Calculated properties

MS2 predicts that A15 Nb₃Pb has a net magnetization of 0.0 μB/atom.
PBE+D3 predicts that YNi₂B₂C (yttrium nickel borocarbide) in I4/mmm, no. 139 has a net magnetization of 0.0 μB/atom.
RPBE gives CrF₃ (chromium(III) fluoride) in R-3c, no. 167 (remark: in its own antiferromagnetic order) a net magnetization of 0.0 μB/atom.
r2SCAN+D4 gives tetragonal pentamolybdenum trisilicide a net magnetization of 0.0 μB/atom.
revPBE predicts that GdAl₂ in Fd-3m, no. 227 has a net magnetization of 2.5 μB/atom. In the lab, it shows a saturation moment per atom of 2.32 μB (C15).
r2SCAN+rVV10 predicts that full-Heusler Co₂FeGe has a net magnetization of 1.5 μB/atom. Experimentally, Co2FeGe (Fm-3m) has a saturation moment per atom of 1.42 μB (polycrystal, saturation magnetisation at 5 K).
DFT-LDA gives Co3Al2Si3O12 in Ia-3d (remark: in its own antiferromagnetic order) a net magnetization of 0.0 μB/atom.
r2SCAN+U gives KFeO2 in Pbca (remark: in its own antiferromagnetic order) a net magnetization of 0.0 μB/atom.
B3LYP gives fluorite uranium dioxide (remark: in its own antiferromagnetic order) a net magnetization of 0.0 μB/atom.
r2SCAN+D3 predicts that Cr₂SiO₄ (chromium(II) orthosilicate) in Fddd, no. 70 (remark: D3 may have made this false; in its own antiferromagnetic order) has a net magnetization of 0.0 μB/atom.
RPBE predicts that NdFeO3 in Pnma (remark: in its own antiferromagnetic order; 4f moments left out) has a net magnetization of 0.0 μB/atom.
vdW-DF2 gives Pb₂MnO₄ in P-42₁c, no. 114 (remark: in its own antiferromagnetic order) a net magnetization of 0.0 μB/atom.
DFT-LDA predicts that Ni₃Si (trinickel silicide) in Pm-3m, no. 221 has a net magnetization of 0.0 μB/atom.
DFT (r2SCAN) predicts that Eu₂ZnGe₂OS₆ in P-42₁m, no. 113 has a net magnetization of 1.2 μB/atom.
BEEF-vdW gives C15 ZrZn2 in Fd-3m a net magnetization of 0.3 μB/atom. In the lab, ZrZn2 (Fd-3m) shows a saturation moment per atom of 0.05667 μB (quoted from earlier work).
DFT-LDA predicts that h-yttrium manganite in P6₃cm, no. 185 (remark: in its own antiferromagnetic order) has a net magnetization of 0.0 μB/atom. Measurements on YMnO3 (hexagonal, P63cm) find a saturation moment per atom of 0.04 μB (in a saturating field, average per Mn over oxygen-deficient strained film on Al2O3 with coexisting ferromagnetic and antiferromagnetic regions, SQUID magnetometry).
PBE+U gives FeGe(OH)₆ in P1, no. 1 a net magnetization of 0.0 μB/atom.
DFT (PBEsol) gives A15 Cr₃Ga a net magnetization of 0.0 μB/atom.
DFT (PBEsol) predicts that BaNiF₄ (barium nickel fluoride) in Cmc2₁, no. 36 (remark: in its own antiferromagnetic order) has a net magnetization of 0.0 μB/atom.
AM05 predicts that La₅Si₃ in I4/mcm, no. 140 has a net magnetization of 0.0 μB/atom.
DFT (r2SCAN) predicts that TbFeO3 in Pnma (remark: in its own antiferromagnetic order; 4f moments left out) has a net magnetization of 0.0 μB/atom.
hybrid DFT (HSE06) predicts that green phase BaTm₂CuO₅ (remark: in its own antiferromagnetic order; 4f moments left out) has a net magnetization of 0.0 μB/atom.
vdW-DF2 predicts that hcp erbium (remark: 4f moments left out) has a net magnetization of 0.0 μB/atom. In the lab, Er (P63/mmc) shows a saturation moment per atom of 9.1 μB (low-temperature saturation magnetization).
DFT (PBEsol) gives GdPt in Pnma (remark: in its own antiferromagnetic order) a net magnetization of 0.0 μB/atom. In the lab, it shows a net moment of 3.35 μB/atom (at 4.2 K, from the spontaneous magnetisation).
AM05 predicts that 1T-vanadium diselenide (remark: it relaxed far from the starting structure) has a net magnetization of 0.1 μB/atom.
LAK predicts that rutile-type nickel fluoride (remark: in its own antiferromagnetic order) has a net magnetization of 0.0 μB/atom.
B3LYP predicts that rock-salt titanium nitride in Fm-3m, no. 225 has a net magnetization of 0.0 μB/atom.
r2SCAN0 predicts that antiperovskite MgNi₃C has a net magnetization of 0.2 μB/atom.
hybrid DFT (HSE06) gives C40 vanadium disilicide in P6₄22, no. 181 a net magnetization of 0.1 μB/atom.
rVV10 predicts that 1T-TiTe2 in P-3m1 has a net magnetization of 0.0 μB/atom.
PBE+D3 gives Eu3Sb4S9 in Pnma a net magnetization of 1.3 μB/atom.
PBE0 predicts that rhombohedral nickel subsulfide has a net magnetization of 0.0 μB/atom.